DFT results

crystal	space group	system	experiment	method	mean atomic volume [A^3/atom]
Al2InBN4	P-42m	+3.6% strain applied along the [001] axis	-	DFT-PBEsol	10.4
ordered ZnS0.25Se0.25Te0.5	I-42m	-	-	DFT-HSE06	25.1
Nb-Co compound Nb4Co	I4/m	-	-	DFT-PBEsol	16.1
TiSi2O6	P-31m	-	-	DFT (LDA)	8.5
WRb2O2F4	C2/m	-	-	PET-OMat-S (machine-learned potential)	18.2
HfIrPtAu	Pmmm	-	-	vdW-DF3-opt1	16.2
cubic triiron tetraoxide	-	external pressure of 5 GPa	Fe3O4 (Fd-3m) at ambient pressure: volume = 10.57 Å³/atom (diffraction)	DFT-HSE06	10.5
Mg-Hf-Ir-In compound MgHfIrIn	F-43m	-	-	DFT-PBEsol	17.4
Mg2PbGeBi4	I-4	-	-	DFT-HSE06	36.6
MnCoNiAl	F-43m	-	-	DFT-PBEsol	11.5
Ti6Nb4CoPd	I4/mmm	+1.5% biaxial strain in the (110) plane	-	DFT-r2SCAN	16.4
calcium strontium bromide (CaSr2Br6)	R-3m	-	-	DFT (LDA)	31.9
antimony dioxide	C2/m	-	SbO2 (Pna21): volume = 12.81 Å³/atom (diffraction)	HSE06+D3(BJ)	14.1
W-Nb compound WNb	Fd-3m	-	-	DFT-HSE06	16.6
Cs2GeCl5I	I4mm	-	-	DFT-PBEsol	31.9
Sn4S3O3	Cm	-	-	r2SCAN+rVV10	20.9
ordered RbLiSe0.5Te0.5	P4mm	-	-	PET-OMAD-S (machine-learned potential)	28.5
barium calcium oxide (BaCa2O3)	Immm	-	-	MS0	17.2
ordered Mg0.2Hg0.8S0.2Te0.8	I-4m2	external pressure of 6 GPa	-	HISS+SOC	29.1
Pb3HgS2Se2	Pmm2	-	-	HISS	26.7
La4S2TeSeH4	C2/m	-1.5% biaxial strain in the (010) plane	-	DFT-PBEsol	18.4
MgAg2SiSe4	I-42m	-3% uniaxial strain along [001]	-	r2SCAN+SOC	25.0
ordered Ti2Si0.5Sn0.5	C2/m	-	-	DFT-PBEsol	16.4
Zr-V-Mn compound Zr2V3Mn	R-3m	-	-	MS0	15.7
strontium calcium magnesium sulfide (SrCaMgS3)	C2/c	-	-	PBEsol+D3(BJ)	21.6
Ti-Ir compound TiIr	Cmmm	-	TiIr (P4/mmm): volume = 14.74 Å³/atom (diffraction)	optB88-vdW	15.1
La-Y-Ga compound LaYGa2	P4/mmm	-	-	DFT-HSE06	24.7
chalcostibite copper antimony disulphide	-	+1.2% strain applied along the [100] axis	unstrained CuSbS2 (Pnma): volume = 20.69 Å³/atom (diffraction)	PET-OMat-S (machine-learned potential)	21.4
NaLiTa2S4	P-3m1	-1% biaxial strain in the (0001) plane	-	DFT-HSE06	16.3
ordered Hf0.5Ti0.5PtW	Imm2	-	-	DFT-HSE06	17.1
chalcopyrite ZnGeP2	I-42d	+1% biaxial strain in the (110) plane	unstrained ZnGeP2 (I-42d): volume = 20.05 Å³/atom (diffraction)	DFT (LDA)	19.5
Pt2TiS2Se4	P3m1	external pressure of 1 GPa	-	HSE06+D3(BJ)	19.0